Computed values

rhombohedral GaBAs2 (R3m), +0.5% biaxial strain in the (10-10) plane by mBEEF => V/N 18.2 A^3/atom
tetragonal bismuth oxytelluride (I4/mmm) by r2SCAN+D3(BJ)-ATM => V/N 20.1 A^3/atom
SiO2 (Ama2) by r2SCAN => V/N 15.2 A^3/atom [experimental value: SiO2 (P3221): volume = 12.56 Å³/atom (298 K, diffraction)]
monoclinic W5Mo4 (C2/m) by EAM (force field) => V/N 15.9 A^3/atom
orthorhombic NbW3 (Immm) by LAK => V/N 16.8 A^3/atom
tetragonal V2Co3 (I4/mmm) by PBEsol => V/N 11.1 A^3/atom
rhombohedral Ga7P2As3Sb2 (R3m) by HSE06 => V/N 23.8 A^3/atom
CaHfF6 (Fm-3m) by TM => V/N 19.2 A^3/atom
rhombohedral ordered Si0.3Ge0.7 (R3m), +2% biaxial strain in the (0001) plane by PET-OMat-S (machine-learned potential) => V/N 23.5 A^3/atom
orthorhombic ordered Zr3Mo0.5W1.5 (Amm2) by PBEsol => V/N 19.0 A^3/atom
Au6As3Te2Se (Cm) by r2SCAN => V/N 22.9 A^3/atom
tetragonal ZnAl2SnN4 (I-4) by PBEsol => V/N 11.8 A^3/atom
orthorhombic Rb4Li2BiSb (Amm2), -1.5% uniaxial strain along [001] by PBEsol => V/N 38.9 A^3/atom
SnS3 (P4/mmm) by PBEsol => V/N 19.9 A^3/atom
cubic IrPSe (P213) by OFR2 => V/N 16.4 A^3/atom
PdCu4Sb (F-43m), at 8 GPa by LDA => V/N 12.6 A^3/atom
cubic ordered PbSe0.25S0.75 (Pm-3m) by PET-OMAD-S (machine-learned potential) => V/N 26.4 A^3/atom
In2Bi2Se5 (P-3m1) by r2SCAN+D3(BJ) => V/N 27.0 A^3/atom
triclinic Cu2InBTe3Se (P1) by PBEsol => V/N 23.9 A^3/atom
cubic double perovskite lead scandium niobate by HISS => V/N 13.2 A^3/atom
rhombohedral Mg2Pd3Si (R-3m) by PET-MAD-S 1.6 (machine-learned potential) => V/N 16.1 A^3/atom
tetragonal TiNiIrSn (I-4m2) by AM05 => V/N 14.8 A^3/atom
tetragonal Ga2AlP2As (I-4m2) by r2SCAN => V/N 21.1 A^3/atom
tetragonal germania (I41/amd) by MS-PBEl => V/N 10.6 A^3/atom [experimental value: GeO2 (P42/mnm): volume = 9.23 Å³/atom (diffraction)]